BaLa2FeS5 (space group #140) by optB88-vdW → largest single-site spin moment (m_max) 3.129 Bohr magnetons
Sc5IrIn4 (110) (space group #123), film thickness 8.9 Å by PBEsol (remark: doubtful: a missing or small moment may come from starting with too little spin, or none) → largest single-site spin moment (m_max) 0.087 Bohr magnetons
Mg4Ce2PtNi (space group #6) by PBEsol → largest single-site spin moment (m_max) 0.509 Bohr magnetons
In6Al2P5As3 (space group #1), V_In^{0} (site 2 of 6), 32-atom supercell by LDA → largest single-site spin moment (m_max) 0.296 Bohr magnetons
Mn2BrI5 (space group Amm2) by HSE06 → largest single-site spin moment (m_max) 4.256 Bohr magnetons
Cu3Nb2O8 (space group #2) by r2SCAN+D3(BJ) (remark: not the ground state) → largest single-site spin moment (m_max) 0.681 Bohr magnetons [measured: ordered moment 0.89 μB (for Cu, the larger of two copper sites' moments, at 1.6 K, by neutron diffraction, on a powder)]
In2CrAlO6 (space group #146) by PBEsol → largest single-site spin moment (m_max) 2.495 Bohr magnetons
hexagonal Gd2O2S (space group P-3m1), (10-11) surface, 5.9 Å film by PBEsol → largest single-site spin moment (m_max) 6.841 Bohr magnetons
EuAuAs (11-20) (space group #194), film thickness 8.8 Å by HSE06 → largest single-site spin moment (m_max) 6.955 Bohr magnetons
Sr3BSbO3 (space group #194), Ge_Sb, on 1 of 6 sublattice sites by r2SCAN (remark: doubtful) → largest single-site spin moment (m_max) 0.519 Bohr magnetons
RbFeSe2 (space group #15) by PBEsol → largest single-site spin moment (m_max) 2.743 Bohr magnetons [measured: ordered moment 2.66 μB (for Fe, moment perpendicular to chain)]
KCrO2 (potassium chromite) (space group #194) by r2SCAN+rVV10 (remark: not the ground state) → largest single-site spin moment (m_max) 2.624 Bohr magnetons
SnO2 (tin(IV) oxide) (space group #1), N_O (site 6 of 8), doped with 6.25% nitrogen by HSE06@PBE (remark: doubtful: differences from other cells or methods may come from unequal k-meshes, smearings or other settings) → largest single-site spin moment (m_max) 0.320 Bohr magnetons
CeCrS3 (010) (space group #62), film thickness 3.7 Å by PBEsol → largest single-site spin moment (m_max) 1.923 Bohr magnetons
Cs2KCrBr6 (space group #225) by r2SCAN+rVV10 → largest single-site spin moment (m_max) 2.945 Bohr magnetons
KNaSmTaO5 (space group #129) by PBEsol → largest single-site spin moment (m_max) 4.994 Bohr magnetons
NpN (space group Fm-3m), neutral Np vacancy, 32-atom cell by HSE06 → largest single-site spin moment (m_max) 2.855 Bohr magnetons
RbGdO2 (space group R-3m) by PBEsol → largest single-site spin moment (m_max) 6.859 Bohr magnetons
RbLiRuF6 (space group #149) by r2SCAN → largest single-site spin moment (m_max) 1.347 Bohr magnetons
cubic lanthanum(III) oxide (space group #206), W_La (site 1 of 2), on 1 of 16 sublattice sites by AM05 (remark: doubtful: differences from other cells or methods may come from unequal k-meshes, smearings or other settings) → largest single-site spin moment (m_max) 2.108 Bohr magnetons
Hf2VS3Se3 (space group Cm) by HSE06+D3(BJ) → largest single-site spin moment (m_max) 1.166 Bohr magnetons
CoI2O6 (space group #4) by MS0 → largest single-site spin moment (m_max) 2.703 Bohr magnetons
SrMn2F6 (010) (space group #12), film thickness 6.1 Å by PBEsol (remark: not the ground state) → largest single-site spin moment (m_max) 4.344 Bohr magnetons
CuTa2O6 (copper(II) tantalate) (space group #2), (100)-oriented surface, film thickness 3.6 Å by HSE06 (remark: not the ground state) → largest single-site spin moment (m_max) 0.763 Bohr magnetons
SrB2MnO6 (space group #148) by r2SCAN → largest single-site spin moment (m_max) 2.671 Bohr magnetons
Mo8Cr4S8AsSe15 (space group #156) by rVV10 (remark: doubtful) → largest single-site spin moment (m_max) 1.566 Bohr magnetons
Sr3IrO6 (space group #148) by vdW-DF (remark: not the ground state) → largest single-site spin moment (m_max) 1.510 Bohr magnetons
GdNbO4 (gadolinium orthoniobate) (space group #88) by r2SCAN → largest single-site spin moment (m_max) 6.750 Bohr magnetons
Li2NbO3 (space group #12), vanadium substitutional on Nb, on 1 of 6 sublattice sites by r2SCAN (remark: doubtful: two programs disagree under PBEsol) → largest single-site spin moment (m_max) 1.519 Bohr magnetons
wurtzite-stannite MgCu2SiS4, Re_Cu, on 1 of 8 sublattice sites by HSE06 (remark: doubtful: differences from other cells or methods may come from unequal k-meshes, smearings or other settings) → largest single-site spin moment (m_max) 0.985 Bohr magnetons
VSCl (space group #12), two-dimensional crystal, layer count 2 by r2SCAN+D3(BJ) → largest single-site spin moment (m_max) 1.833 Bohr magnetons
Ca2SeTe (space group #123), As_Se, doped with 25% arsenic by LDA (remark: doubtful: differences from other cells or methods may come from unequal k-meshes, smearings or other settings) → largest single-site spin moment (m_max) 0.000 Bohr magnetons